Calculated properties

Within GGA-PBE, rock-salt BaO in Fm-3m is found to have a calculated energy band gap of 2.10 eV. In experiments on it, the band gap is 4.2 eV (single crystal). YTiTaO6 in Pc was studied in r²SCAN, where its calculated energy band gap equals 3.94 eV. Ag1 Cl8 Ni3 in P2/m, #10 was studied in r2SCAN+U, where its crystallographic density D_x equals 3.58 g/cm^3 and its E_compound − E_competing phases equals 21 meV atom⁻¹. Cu1 Li1 O6 Pt2 in Cm, #8 was studied in HSE, where its calculated direct gap E_g^dir equals 1.58 eV. K2Ag4Se3 in C2/m was studied in r2SCAN+rVV10, where its ΔH_f equals -0.61 eV per atom. matlockite-type strontium fluoride iodide was studied in r²SCAN, where its magnetic moment equals 0.00 μB/atom. perovskite RbUO3 was studied in r²SCAN, where its modulus of rigidity equals 75 GPa and its elastic modulus (E) equals 193 GPa. Within r2SCAN+rVV10, C2 Gd1 O6 Rb1 in C2/c, #15 is found to have a calculated energy band gap of 4.50 eV. Within GGA-PBE, PrCo4B in P6/mmm is found to have a mean atomic volume of 12.9 A^3/atom. Experimentally, it has a volume of 13.02 Å³/atom (diffraction). Ga1 Mo1 O3 in R3c, #161 was studied in r2SCAN+U, where its calculated energy band gap equals 1.95 eV. Within PBE0, cubic cesium lead trifluoride in Pm-3m, #221 is found to have a calculated direct gap E_g^dir of 4.60 eV, a crystallographic density D_x of 5.72 g/cm^3 and an E_compound − E_competing phases of 9 meV atom⁻¹. In experiments on it, the density is 6 g/cm³. Ra2SrMoO6 in P21 was studied in HSE, where its calculated energy band gap equals 3.44 eV. RbOH·H2O in Cmc2_1, #36 was studied in r2SCAN+D3, where its magnetic moment equals 0.00 μB/atom. Within r²SCAN, CrB-type HfPt is found to have a magnetic moment of 0.00 μB/atom. Li2 O4 Sr1 Ti1 in I-4, #82 was studied in r2SCANh, where its ΔH_f equals -2.78 eV per atom. Within HSE, Cu2PdCl4 in P21/c is found to have a calculated direct gap E_g^dir of 1.65 eV. Within r2SCAN+U, F6 Na1 V2 in P2/c, #13 is found to have a ΔH_f of -3.10 eV per atom. NaNiO2 in C2/c was studied in r2SCAN+U (remark: the magnetic order is undecided), where its maximum atomic magnetic moment μ_max equals 1.02 Bohr magnetons, its saturation magnetization equals 0.30 T and its energy advantage of parallel spin alignment over the best alternative arrangement equals 1 meV per magnetic atom. Experiment gives NaNiO2 (monoclinic Jahn-Teller distorted layered structure, C2/m) an ordered moment of 1 μB (powder, for Ni, neutron diffraction). monoclinic lithium nitridoborate (compare: elements) was studied in GGA-PBEsol, where its PBEsol band gap equals 3.42 eV. Within r²SCAN, As2 Gd1 La2 in R-3m, #166 is found to have a magnetic moment of 0.08 μB/atom. Within r2SCAN+U, manganese hexafluorozirconate in R-3, #148 is found to have a maximum atomic magnetic moment μ_max of 4.28 Bohr magnetons, a saturation magnetization of 0.00 T and an energy advantage of parallel spin alignment over the best alternative arrangement of -1 meV per magnetic atom. ordered K0.5Na0.5Si4 in P2/m, #10 was studied in r2SCAN+rVV10, where its modulus of rigidity equals 18.3 GPa and its elastic modulus (E) equals 46.4 GPa. Within r2SCAN+rVV10, Cd2 O3 Ra3 S2 in R3m, #160 is found to have a mean atomic volume of 24.6 A^3/atom. Cu1 I4 Mn1 Rb1 in I-4, #82 was studied in r2SCAN+U, where its maximum atomic magnetic moment μ_max equals 4.52 Bohr magnetons, its saturation magnetization equals 0.00 T and its energy advantage of parallel spin alignment over the best alternative arrangement equals -1.5 meV per magnetic atom. Al3 Mn8 Zn5 in Pm-3m, #221 was studied in r²SCAN, where its crystallographic density D_x equals 6.18 g/cm^3, its cohesive energy E_c equals 2.90 eV per atom and its total DOS at the Fermi energy equals 0.51 per eV per atom. B2 Ba1 O6 Si1 in P1, #1 (start: r²SCAN) was studied in GW (G0W0@r2SCAN), where its calculated energy band gap equals 8.84 eV. half-Heusler LiMgSb was studied in rev-vdW-DF2, where its magnetic moment equals 0.00 μB/atom. Ag1 F6 Os1 in P4_2/mcm, #132 was studied in r²SCAN (remark: the magnetic order is undecided), where its maximum atomic magnetic moment μ_max equals 1.41 Bohr magnetons, its saturation magnetization equals 0.31 T and its energy advantage of parallel spin alignment over the best alternative arrangement equals 0.0 meV per magnetic atom. Rb3 Sb2 in P4/mbm, #127 was studied in r2SCAN+rVV10, where its magnetic moment equals 0.20 μB/atom. F4 Li1 Ni1 in C2, #5 was studied in r2SCAN+U, where its calculated direct gap E_g^dir equals 1.17 eV. Within HSE, Al1 C1 Li1 in Pnma, #62 is found to have a calculated direct gap E_g^dir of 1.66 eV. Within r2SCAN+rVV10, F3 Pb1 in P4_2/mcm, #132 is found to have a Pb s character of the valence band edge of 38 %.